[r2SCAN meta-GGA] TbCo₂As₂ (space group I4/mmm) (remark: 4f levels left out): calculated band gap = 0.0 eV
[r2SCAN meta-GGA] ErNi2As2 (space group I4/mmm) (remark: 4f levels left out): calculated band gap = 0.0 eV
[r2SCAN+rVV10] Ca2AsI (space group R-3m): calculated band gap = 1.8 eV
[DFT (PBEsol)] BaPd₂Si (space group Pmmn): calculated band gap = 0.0 eV
[r2SCAN meta-GGA] Nd2O2Se (space group P-3m1) (remark: 4f levels left out): calculated band gap = 2.5 eV
[HSE06 hybrid DFT] Cs₃HF₂ (space group I4/mmm): calculated band gap = 4.0 eV
[HSE06 hybrid DFT] LiPaO3 (space group Cmcm): calculated band gap = 4.2 eV
[HSE06 hybrid DFT] K₃Al₂As₃ (space group F4̄3m): calculated band gap = 0.0 eV
[HSE06 hybrid DFT] TlAsSe₂ (space group P2₁): calculated band gap = 1.9 eV
[r2SCAN meta-GGA] perovskite-type EuRh₃B: calculated band gap = 0.0 eV
[r2SCAN meta-GGA] ZrTiPd₂ (space group Pmmn), treated as non-magnetic: calculated band gap = 0.0 eV
[HSE06 hybrid DFT] α-lithium gallium oxide: calculated band gap = 5.9 eV; vs measured: LiGaO2 (Pna21): band gap 5.6 eV (powder, optical band gap)